Calculated properties

In the lab, Sn (I41/amd) shows a volume of 27.05 Å³/atom (diffraction). Calculations on β-tin (#141) with DFT (PBEsol) yield a cell volume per atom of 26.9 Å³/atom.
Calculations on trigonal Mg2N2Sr (#164) (+0.8% axial strain in the [11-20] direction) with DFT (PBEsol) yield an average Poisson strain of -0.177 %.
With DFT (PBEsol), we obtain for CrB-type calcium monosilicide (#63) (pressure: 2 GPa) a maximum distance from Ca to its first-shell neighbors of 3.830 angstrom and a volume change of -3.248 %.
When unstrained ZnO (P63mc) is measured, the volume is 11.80 Å³/atom (diffraction). With Tersoff (force field), we obtain for B4 zinc(II) oxide (+2.25% axial strain in the [0001] direction) a cell volume per atom of 11.9 Å³/atom.
With DFT-LDA, we obtain for hexagonal vanadium phosphide (VP) (#194) (in the unit cell of TiP) an electronic density of states near the Fermi level (within about 0.2 eV) of 1.114 states/eV per atom.
Calculations on Al2NP (R-3m) with DFT (PBE) yield an electronic density of states near the Fermi level (within about 0.2 eV) of 0.201 states/eV per atom and an average vF of 8.088 10⁵ m/s.
Calculations on cubic Ag3Sr (#221) with DFT (PBE) yield a cell volume per atom of 23.9 Å³/atom.
With DFT (PBEsol), we obtain for hexagonal GeSnSr (#187) an electronic density of states near the Fermi level (within about 0.2 eV) of 0.436 states/eV per atom, an average vF of 7.209 10⁵ m/s, a C11 of 53.60 GPa, a C12 of 70.93 GPa, a C13 of 13.77 GPa and a C33 of 53.77 GPa.
With PET-OMAD-S (machine-learned potential), we obtain for tetragonal ordered Rb0.5K0.5H (#123) a bulk modulus of 14 GPa.
With WC, we obtain for tetragonal ordered Ta0.5Nb0.5 (#129) (in the unit cell of TaMo) a computed electronic band gap of 0.00 eV.
With DFT (r2SCAN), we obtain for tetragonal MoW2 (#139) (in the unit cell of NbW2) a ρλ perpendicular to the c-axis of 8.636 10⁻¹⁶ Ω m² and a ρλ product along [001] of 8.347 10⁻¹⁶ Ω m².
With LDA (VWN), we obtain for YNiSb (F-43m) (at 3 GPa) a computed minimum vertical band gap of 1.307 eV.
Calculations on tetragonal ordered AlP0.5As0.5 (#115) with DFT (PBE) yield a cell volume per atom of 22.2 Å³/atom.
When BN (F-43m) is measured, the electron mobility is 200 cm²/(V s) (zincblende, n-type, highest achieved, donor density 6e16 cm-3) and the hole mobility is 500 cm²/(V s) (cubic, 300 K). Calculations on cubic boron nitride (BN) (#216) with PBEsol on HSE06 bands with spin–orbit coupling yield an isotropically averaged electron mobility μe at room temperature of 1050 cm²/Vs and an isotropically averaged hole mobility (T = 300 K) of 321.4 cm²/Vs.
When SiO2 (P3221) is measured, the volume is 12.55 Å³/atom (diffraction). Calculations on beta-cristobalite silicon dioxide (#122) with DFT (PBEsol) yield a cell volume per atom of 15.2 Å³/atom.
When unstrained AlN (wurtzite, P63mc) is measured, the band gap is 6.1 eV (0 K). With hybrid DFT (HSE06), we obtain for wurtzite AlN (P63mc) (-2% biaxial strain in the (0001) plane) a computed electronic band gap of 5.86 eV.